With r2SCAN+rVV10 with HSE06 band edges, we obtain for the point defect Al$_\text{Sn}$ in BaSnS$_3$ (Pnma) (under the most favorable growth conditions for the defect) a defect formation energy ΔH$_D$,q (q = +1, E$_F$ = E$_V$) of 0.91 eV, a defect formation energy ΔH$_D$,q (q = 0, E$_F$ = E$_V$) of 1.37 eV and a defect formation energy ΔH$_D$,q (q = -1, E$_F$ = E$_V$) of 1.86 eV.
With r2SCAN+rVV10 with HSE06 band edges, we obtain for the point defect Sb$_\text{i}$ in Sb$_2$Te$_2$S (R$\bar{3}$m) (under the most favorable growth conditions for the defect) (remark: further charges may be stable) a defect formation energy ΔH$_D$,q (q = +3, E$_F$ = E$_V$) of 0.77 eV, a defect formation energy ΔH$_D$,q (q = +2, E$_F$ = E$_V$) of 1.22 eV, a defect formation energy ΔH$_D$,q (q = +1, E$_F$ = E$_V$) of 1.67 eV and a defect formation energy ΔH$_D$,q (q = 0, E$_F$ = E$_V$) of 2.13 eV.
Calculations on Al$_\text{Si}$–H$_\text{i}$ in alpha-quartz SiO$_2$ (P3$_2$21) with DFT-HSE06 (remark: Al_Si–H_i(-2) is lower with its parts further apart; shallow levels aren't counted) yield a q$_{min}$ (most negative stable charge) of -2 e.
Calculations on the (10$\bar{1}$0) LuAgSn surface (P$\bar{6}$2m) (terminated by half a layer of LuAgSn, with Ag beneath) with DFT-r2SCAN yield a change in distance of the outermost Ag atoms from the slab midplane on relaxation of -0.33 Å, a change in distance of the outermost Sn atoms from the slab midplane on relaxation of 0.36 Å and a change in distance of the outermost Lu atoms from the slab midplane on relaxation of -0.19 Å.
Calculations on the (001) surface of Ti3Si (P42/n) (ending in Ti (out of TiSi) over Si (out of TiSi) and Ti) with DFT-r2SCAN yield a work function φ of 4.06 eV.
Calculations on the (100) rock-salt NbC surface (Fm$\bar{3}$m) (NbC-terminated, with NbC beneath) with DFT-r2SCAN yield a work function φ of 3.65 eV. In the lab, NbC (Fm-3m) shows a work function of 4.1 eV.
With r2SCAN with HSE06 band edges, we obtain for the point defect V$_\text{Ga}$ in AgMg$_2$GaS$_4$ (I$\bar{4}$2m) (remark: further charges may be stable) a number of unpaired electrons per defect of charge -3 of 0.00.
Calculations on CdP$_4$ (P2$_1$/c) with r2SCAN with HSE06 band edges yield a p-type doping limit above the VBM of -0.99 eV and an n-type Fermi-level limit below the conduction band edge of 0.15 eV.
With r2SCAN with HSE06 band edges, we obtain for the point defect S$_\text{Zn}$ in ordered Mg$_{0.25}$Zn$_{0.75}$S (I$\bar{4}$2m) (crystallographic site 4d, (x, y, z) = (0, 0.5, 0.25)) (remark: further charges may be stable) a trap level E$_t$ − E$_v$ (+1/+2) of 0.34 eV, a trap depth E$_c$ − E$_t$ (+1/+2) of 3.28 eV, a trap level E$_t$ − E$_v$ (0/+1) of 0.78 eV, a trap depth E$_c$ − E$_t$ (0/+1) of 2.84 eV, a trap level E$_t$ − E$_v$ (-1/0) of 1.95 eV and a trap depth E$_c$ − E$_t$ (-1/0) of 1.67 eV.
Calculations on diffusion of As-site P via As vacancies in GaAs (zinc-blende, singly positive) with DFT-HSE06 (remark: this method missed its lab check) yield an activation energy for 3D migration of 2.57 eV.
With DFT-r2SCAN, we obtain for the (010) SrPtIn$_4$ surface (Cmcm) (terminated by half a layer of In, with In beneath) a change in distance of the outermost In atoms from the slab midplane on relaxation of -0.22 Å.
With r2SCAN+rVV10 with HSE06 band edges, we obtain for Se on Te's site in Ge2TeSe (Pm) (in the growth that favours it most) a defect formation energy ΔH$_D$,q (q = 0, E$_F$ = E$_V$) of 0.04 eV.
Calculations on the Cr_Sb–Sb_Cr double antisite in monoclinic double perovskite Sr$_2$CrSbO$_6$ (C2/m) (charge: 0) with r2SCAN+U yield a formation energy of a pair of neighbouring anti-site defects of 1.00 eV.
With DFT-HSE06, we obtain for Ca$_2$TeI$_2$ (R$\bar{3}$m) a computed E$_g$ (1L) of 3.46 eV.
Calculations on a random alloy of Sc1.875Al0.125O3 (Ia-3) with DFT-r2SCAN (remark: The cell didn't keep the structure that is given, since the atoms of one kind of site moved 0.12 Å together, so its values are those of a distorted form) yield a volume per atom of 11.7 Å³ per atom.
Calculations on the (001) K$_4$Mo$_2$O$_6$S$_2$·3H$_2$O surface (C2/c) (OH-terminated, with K beneath, from the bulk band edges) with DFT-r2SCAN yield an E$_{vac}$ − E$_{CBM}$ of 2.62 eV.